Simulation summary

According to DFT (PBEsol), triclinic As3Fe2Ti2Zr2 [P1] has a density of states within about 0.4 eV of the Fermi level of 0.668 states/eV per atom and an energy relative to the Amm2 order of 25.96 meV/atom.
At the r2SCAN meta-GGA level, α-La2O6W (-0.75% isotropic strain within the (001) plane) shows a mean electron mass of 1.50 electron masses.
At the GW (G₀W₀@r²SCAN) level, monoclinic Cu3Se2Tl [C2/m] shows a theoretical smallest direct gap of 0.557 eV.
According to r2SCAN meta-GGA, tetragonal Ba2P3Pd2Pt2 [I-4m2] has an energy of formation of -0.96 eV per atom.
At the DFT (PBEsol) level, orthorhombic Cu3RuTi2 [Cmmm] shows an elastic Debye temperature of 379.7 K.
According to r2SCAN meta-GGA, orthorhombic CaMg2Pt [Cmcm] has a density of 5.200 g/cm³, a mean distance to the nearest neighbour of 2.809 Å, a lattice constant a of 4.266 Å, a lattice constant b of 10.55 Å, a lattice constant c of 8.054 Å and a mean distance from the Pt site to its 9 nearest neighbours of 2.848 Å.
At the WC level, tetragonal AlBN2 [P-4m2] (remark: doubtful) shows a hole mass (harmonic mean over directions) of 0.911 m_e.
At the HSE06+D3(BJ) level, triclinic F2O3Te2 [P-1] (ε_[100] = +2.4%, uniaxial) shows a theoretical band gap of 4.69 eV.
At the DFT (PBEsol) level, La4Ga3 [R-3] (remark: without LO-TO splitting) shows a top optical phonon of 145 cm⁻¹.
At the PET-OMat-S (machine-learned potential) level, tetragonal IrTi (ε_[001] = -2.4%, uniaxial) shows a volume of 15.0 Å³ per atom. In the lab, unstrained IrTi (P4/mmm) shows a volume of 15.21 Å³/atom (diffraction).
At the r2SCAN meta-GGA level, cubic MgNi7 [Fm-3m] shows a net moment of 0.52 μB per atom.
At the HSE06 hybrid DFT level, monoclinic MoS4Sn [Cm] (using the SnMoSe4 cell parameters) shows a theoretical band gap of 0.00 eV.
According to PET-MAD-S 1.6 (machine-learned potential), body-centered cubic molybdenum (-2.25% isotropic strain within the (111) plane) has a volume of 15.4 Å³ per atom. Measurements on unstrained Mo (Im-3m) find a volume of 15.57 Å³/atom (diffraction).
According to DFT (PBEsol), monoclinic lanthanum oxyorthosilicate [C2/c] (+3% isotropic strain within the (001) plane) has a lowest optical phonon at the zone centre (negative if imaginary) of 55.30 cm⁻¹, a mean electronic relative permittivity of 3.562 and a long-wavelength refractive index (mean over directions) of 1.887. In experiments on unstrained La2SiO5 (P21/c), the refractive index is 1.855 (at 589 nm, middle principal value).
At the DFT (PBEsol) level, CdZnS2 [P-4m2] (-1.6% biaxial strain in the (110) plane) shows a volume of 21.6 Å³ per atom.
According to r2SCAN meta-GGA, PdTe [Fm-3m] (+0.5% biaxial strain in the (001) plane) has a volume of 21.8 Å³ per atom. When unstrained PdTe (P63/mmc) is measured, the volume is 21.17 Å³/atom (diffraction).
At the Stillinger-Weber (force field) level, rhombohedral Cd5Hg2Se2Te5 [R3m] (remark: without LO-TO splitting) shows a top optical phonon of 236 cm⁻¹.
At the HSE06 hybrid DFT level, tetragonal As2La2O2TiZn [P-4m2] (ε_[100] = -0.75%, uniaxial) shows a volume of 19.1 Å³ per atom.
At the rSCAN level, half-Heusler GePtTi (ε_[110] = +0.75%, uniaxial) shows a hole mass (harmonic mean over directions) of 0.637 m_e, an energy relative to the unstrained cell of 0.516 meV/atom and a uniaxial stress, positive in tension of 1.393 GPa.
At the r2SCAN meta-GGA level, rhombohedral Ag6Co [R-3m] shows a volume of 16.8 Å³ per atom.
At the rVV10 level, monoclinic C16H6Cl2N4 [P2_1/c] shows a hole mass (harmonic mean over directions) of 3.006 m_e.
At the PET-MAD-S 1.6 (machine-learned potential) level, tetragonal FLiSeSr [P4/nmm] shows an elastic constant C44 of 33.20 GPa, a Poisson's ratio (Hill average) of 0.258, a longitudinal speed of sound in a polycrystal of 4.388 km/s, a transverse speed of sound in a polycrystal of 2.507 km/s and an elastic Debye temperature of 310.0 K.
According to r²SCAN+D3(BJ), triclinic C8H7BrO2 [P-1] has an energy of formation of -0.29 eV per atom.
At the SCAN+rVV10 level, orthorhombic C4H10N2O4 [P2_12_12_1] (under 8 GPa pressure) shows a theoretical band gap of 5.22 eV. In experiments on C4H10N2O4 (P212121) at ambient pressure, the optical gap is 5.1 eV (single crystal, UV-vis absorbance and diffuse reflectance edge).
According to r²SCAN+rVV10, monoclinic PdSe3Si [C2/m] (ε_[100] = -1%, uniaxial) has a hole mass (harmonic mean over directions) of 1.019 m_e.
According to DFT (PBEsol), In3B2Sb5 [C2/m] has an energy of formation of 0.39 eV per atom.
According to DFT (PBEsol), nine-layer rhombohedral barium ruthenate has a density of states within about 0.4 eV of the Fermi level of 0.591 states/eV per atom.
At the SCAN level, tetragonal GeNiZr [P4/nmm] shows a density of states within about 0.2 eV of the Fermi level of 0.503 states/eV per atom.
According to HSE06+D3, trigonal H2O6P2Zr [P-3m1] ((0001) biaxial strain, ε_∥ = +1.6%, ε_⊥ = 0) (remark: doubtful) has a hole mass (harmonic mean over directions) of 1.957 m_e.
According to HSE06 hybrid DFT, triclinic CaGa2P4Sr2 [P1] (ε_[100] = +0.5%, uniaxial) has a theoretical band gap of 1.79 eV.
At the DFT (PBEsol) level, tetragonal CuIn3La4 [P4/mmm] shows a density of states within about 0.2 eV of the Fermi level of 0.938 states/eV per atom.
According to DFT (PBEsol), trigonal CoGaO6Sr [P-31c] has a largest spin moment on one atom of 1.344 μB.